Simulation summary

GeScInTe4 (#160) by rev-vdW-DF2 -> ρ 5.936 g/cc, mean nearest-neighbor separation 2.878 Å, a 4.159 Å, c-axis lattice parameter 41.61 Å, average nearest-neighbor distance at the 6-coordinate In site 3.068 Å
HfZrS4, two-dimensional (2D) nanosheet by DFT (LDA) -> conduction band minimum below the vacuum level 5.49 eV
LiSi2N3 (#36), shear strain of +3.38% between the [100] and [001] directions by DFT (LDA) -> static dielectric constant ε0 8.6
NaLiGe2Ta2O10 (#5), at a pressure of 8 GPa by DFT-PBEsol -> maximum distance from Ta to its first-shell neighbors 1.997 Å, ΔV/V -8.253 %
In3AlN4 (#6), biaxially strained by -0.75% in the (100) plane by DFT-PBEsol -> harmonic average of the effective mass of holes over crystal directions 0.160 m₀, E_strained − E_unstrained 1.618 meV atom⁻¹, average of the two in-plane principal stresses (tension taken as positive) -2.215 GPa
Ni4GeSi3 (R3) by DFT-PBE -> formation energy -0.33 eV atom⁻¹
Pb6C5 (#12) by MACE-MPA-0 (machine-learned potential) -> volume 18.6 Å3/atom
Cd5SnS2Se4 (#156) by PBE+D3 -> CBM effective mass 0.15 m₀
NaSbSeTe, two-dimensional (2D) nanosheet, uniaxially strained by -2.4% along a shortest lattice vector by RPBE -> CBM effective mass 0.19 m₀
Al4Te2SeS (#143) by DFT (LDA) (remark: doubtful: it includes the strain energy of another functional's geometry) -> energy per atom referenced to the P3m1 atomic arrangement -3.946 meV atom⁻¹
Tl2MgZnH6 (#225), biaxially strained by +1.6% in the (110) plane by HSEsol (remark: doubtful: the step to a band edge, which was taken from another method's bands, may not hold here) -> theoretical VBM–CBM gap 1.40 eV
CuSbS2 (#160) by DFT (r2SCAN) -> DOS within ~0.2 eV of EF 0.557 states/eV per atom, Fermi velocity averaged over the Fermi surface 4.650 10⁵ m/s
Rb2SnF6 (#147), shear strain of +1.8% between the [0001] and [1-100] directions by DFT-PBE (remark: doubtful) -> harmonic average of the effective mass of holes over crystal directions 8.617 m₀
Pb3ZrTi2O9 (#99) by DFT-PBE -> harmonic average of the effective mass of holes over crystal directions 0.622 m₀, shear modulus (VRH average) 31.50 GPa, VRH Young's modulus 80.14 GPa, C11 174.2 GPa, C12 76.70 GPa
BaSrZr2O6 (Amm2), +3.38% shear strain between [100] and [010] by DFT-PBEsol -> CBM effective mass 0.50 m₀
Li2FeO3 (#36), biaxially strained by +1% in the (100) plane by DFT-PBEsol -> maximum distance from Li to its first-shell neighbors 2.029 Å, relative change in the (100) interplanar spacing -0.657 %
TiW (#65), biaxially strained by +1% in the (010) plane by PET-OMAD-S (machine-learned potential) (remark: without LO-TO splitting) -> top zone-centre optical mode 228 cm-1
FeZnO2 (#12) by revPBE (remark: not the ground state) -> formation energy -1.16 eV atom⁻¹
CsHgAs3O6 (#146) by r2SCAN+D3(BJ) -> harmonic average of the effective mass of holes over crystal directions 0.940 m₀
B1 CdO by WC -> volume 13.0 Å3/atom [experimental value: volume = 12.95 Å³/atom (diffraction)]
rutile GeO2, biaxially strained by -1% in the (001) plane by revTPSS -> volume 9.2 Å3/atom [experimental value: unstrained GeO2 (P42/mnm): volume = 9.26 Å³/atom (diffraction)]
MgZnO2 (#65), Cmmm starting geometry, form 1 by DFT-PBE -> bulk modulus B0 114 GPa
GaSbSe2Te, two-dimensional (2D) nanosheet, biaxial in-plane strain ε = +4.5% by HSE06@PBE -> theoretical VBM–CBM gap 0.47 eV
Hf2CN (#166), biaxially strained by +1% in the (0001) plane by DFT-PBE -> DOS within ~0.2 eV of EF 0.216 states/eV per atom, Fermi velocity averaged over the Fermi surface 9.157 10⁵ m/s
γ-TiCu by vdW-DF-cx -> volume 13.9 Å3/atom [experimental value: volume = 14.22 Å³/atom (diffraction)]
Fe3PdPtNi (#156) by EAM (force field) -> bulk modulus B0 201 GPa
Y2ScInN4 (R3m), -4.5% biaxial strain in the (0001) plane by PET-OMat-S (machine-learned potential) -> volume 12.6 Å3/atom
zinc-blende MgS by DFT-PBE -> formation energy -1.37 eV atom⁻¹ [experimental value: MgS (Fm-3m): formation enthalpy = -346 kJ/mol (298.15 K)]
SnSi3Ge4 (Amm2) by GFN1-xTB (tight binding) -> lowest zone-center optical phonon frequency (negative if imaginary) 35.11 cm-1
AlGa3P4 (P-43m), +2.4% biaxial strain in the (001) plane by DFT (r2SCAN) -> volume 21.1 Å3/atom
HfZrSnSiO8 (Pmmm), +4.5% shear strain between [010] and [100] by SevenNet-0 (machine-learned potential) -> E_strained − E_unstrained 9.120 meV atom⁻¹, τ_shear 5.560 GPa
HfZr3O8 (#121) by DFT (r2SCAN) (remark: doubtful) -> harmonic average of the effective mass of holes over crystal directions 1.630 m₀